[SevenNet-0 (machine-learned potential)] Sn2Mg3S4Se (R3m): cell volume per atom = 27 Å³/atom
[r2SCAN meta-GGA] Pb4MgSe3Te2 (R-3m): cell volume per atom = 30 Å³/atom
[GGA-PBEsol] BaSrMnZn2As2O2 (I4mm), -0.5% biaxial strain parallel to (001): cell volume per atom = 18 Å³/atom
[r2SCAN meta-GGA] Nb3Co4Ge2Si2 (Immm): cell volume per atom = 13 Å³/atom
[rVV10] GeBrF3 (Cmc2_1), P = 3 GPa: cell volume per atom = 17 Å³/atom
[PET-MAD-S 1.6 (machine-learned potential)] CoB (cobalt monoboride) (Pnma), +0.75% biaxial strain parallel to (100): cell volume per atom = 8 Å³/atom; vs measured: unstrained CoB (Pnma): volume = 7.86 Å³/atom (diffraction)
[GFN1-xTB (tight binding)] Pt2MoS4Se2 (P-6m2) (remark: doubtful: this method may have relaxed the cell to another structure than the given one): cell volume per atom = 17 Å³/atom
[PBEsol+D3(BJ)] Si2C3 (C2/m), +1% uniaxial strain along [100]: cell volume per atom = 10 Å³/atom
[r2SCAN meta-GGA] MgPt4Ni2Pd2 (Imm2): cell volume per atom = 14 Å³/atom
[rigid-ion Morse (force field)] magnesium metasilicate post-perovskite (Cmcm): cell volume per atom = 9 Å³/atom; vs measured: MgSiO3 (Pbca): volume = 10.41 Å³/atom (diffraction)
[PET-OMat-S (machine-learned potential)] Pb4STe3 (P4/mmm), ε_[001] = +2%, uniaxial: cell volume per atom = 34 Å³/atom
[GGA-PBEsol] LiCoC4O4 (P-43m), P = 4 GPa: cell volume per atom = 16 Å³/atom
[PET-OMat-S (machine-learned potential)] Tl2SeCl4Br2 (I4/mmm), +1.5% biaxial strain parallel to (001): cell volume per atom = 31 Å³/atom
[GGA-PBEsol] Cs3KRb2Se6 (Imm2): cell volume per atom = 43 Å³/atom
[TM] Ir2Al3 (I4/mmm): cell volume per atom = 14 Å³/atom
[OFR2] MnAl (manganese aluminum) (P4/mmm), ε_[110] = -1.5%, uniaxial: cell volume per atom = 13 Å³/atom
[PET-OMat-S (machine-learned potential)] Cu4BeZnGe2Se6Te2 (Pm), +0.8% biaxial strain in the (001) plane: cell volume per atom = 23 Å³/atom
[DFT-LDA] AlS2 (P-1) (remark: doubtful: it relaxed to a cell whose proportions differ from the given one's by over 8%): cell volume per atom = 21 Å³/atom
[PET-OMAD-S (machine-learned potential)] ZnLuAlSe4 (I-4), P = 1 GPa: cell volume per atom = 23 Å³/atom
[GGA-PBEsol] PdAu2CuIn2 (P3m1): cell volume per atom = 17 Å³/atom
[r2SCAN meta-GGA] Cs2SnCl2At2 (I4/mmm), P = 0.5 GPa: cell volume per atom = 43 Å³/atom
[SevenNet-0 (machine-learned potential)] Cs2TlAs (Amm2) (remark: doubtful: it relaxed to a cell whose proportions differ from the given one's by over 8%): cell volume per atom = 45 Å³/atom
[r2SCAN meta-GGA] HfCuSiAs (P4/nmm): cell volume per atom = 16 Å³/atom
[PET-MAD-S 1.6 (machine-learned potential)] HfTa3N4 (C2/m): cell volume per atom = 11 Å³/atom
[r2SCAN meta-GGA] calcite-type AlBO3 (R-3c): cell volume per atom = 8 Å³/atom; vs measured: volume = 7.91 Å³/atom (diffraction)
[TM] Ir4N (Pm-3m): cell volume per atom = 13 Å³/atom
[r2SCAN meta-GGA] ZnSc2CSn (P4/mmm): cell volume per atom = 17 Å³/atom
[r2SCAN meta-GGA] HfNbCPb (P-3m1): cell volume per atom = 17 Å³/atom
[PET-OMat-S (machine-learned potential)] In7NP6 (R3m): cell volume per atom = 25 Å³/atom
[GGA-PBEsol] FePt2Ge (Fm-3m): cell volume per atom = 14 Å³/atom
[HSE06 hybrid DFT] Co4NiSi5 (P4/m) (remark: doubtful): cell volume per atom = 11 Å³/atom
[PET-MAD-S 1.6 (machine-learned potential)] Rh3Zn (Imm2), +1.5% biaxial strain parallel to (100): cell volume per atom = 14 Å³/atom